[DFT (LDA)] NiFe (space group R-3m, #166), (10-10) surface, 5.0 Å thin film: work function = 4.63 eV
[DFT-r2SCAN] wurtzite indium(III) phosphide: volume = 25.8 Å³ per atom [experiment: InP (F-43m): volume 25.03 Å³/atom (diffraction)]
[DFT-PBE] ordered AgGa0.5Al0.5O2 (space group P-3m1, #164) (remark: without LO-TO splitting): highest zone-center phonon frequency = 696 cm⁻¹
[DFT-PBEsol] SnGe2 (space group P3m1, #156), (11-20) surface, slab thickness 4.2 Å, H-passivated: electron affinity = 3.33 eV